Hf2SSe3 (P3m1, no. 156), (0001) plane strained biaxially by -1%
functional: DFT (LDA)
calculated band gap: 0.00 eV
expt.: unstrained Hf2SSe3 (alloy, P-3m1): band gap = 1.35 eV (300 K, optical absorption edge)

ZrWO5 (I4mm)
functional: DFT (PBEsol)
electron effective mass: 0.42 electron masses

Sr2PbO4 (Pbam, no. 55)
functional: PBE0@PBE
calculated band gap: 3.32 eV
expt.: band gap = 1.75 eV (orthorhombic Pbam, powder, 300 K, UV-Vis diffuse reflectance)

Pb2Si3CGe4 (R3m, no. 160), at a pressure of 3 GPa
functional: DFT (PBEsol)
lattice constant a: 3.864 Å
lattice constant c: 49.64 Å
density: 6.218 g/cm³
mean distance to the nearest neighbour: 2.300 Å
shortest distance from Ge to its first shell of neighbours: 2.342 Å
longest distance from Ge to its first shell of neighbours: 2.604 Å

K2Na3Br5 (I4/mmm, no. 139), in the unit cell of K2Na3Cl5
functional: DFT (PBEsol)
remark: without LO-TO splitting
highest zone-center phonon: 233 cm⁻¹

MoAl (Cmmm), +3% uniaxial strain along [100]
functional: rSCAN
density of states within about 0.2 eV of the Fermi level: 0.569 states/eV per atom

ZrGeO4 (P21/c, no. 14)
functional: MACE-MPA-0 (machine-learned potential)
volume: 11.4 Å³ per atom
expt.: ZrGeO4 (I41/a): volume = 10.41 Å³/atom (diffraction)

PdPtCo2O4 (C2/m)
functional: PET-OMAD-S (machine-learned potential)
bulk modulus: 240 GPa

Gd2Cu6As2P3 (I4/mmm)
functional: PBE+U
lattice constant a: 3.870 Å
lattice constant c: 28.38 Å

MgZn2O3 (P63mc, no. 186), at a pressure of 6 GPa
functional: DFT (r2SCAN)
change in volume: -3.813 %

Ga2AlAs3 (Imm2), -2% biaxial strain in the (001) plane
functional: SevenNet-l3i5 (machine-learned potential)
energy relative to the unstrained cell: 5.060 meV/atom
mean in-plane stress, positive in tension: -1.709 GPa

Sc4In3N7 (C2/m), +2% uniaxial strain along [010]
functional: optB88-vdW
hole mass (harmonic mean over directions): 0.455 m_e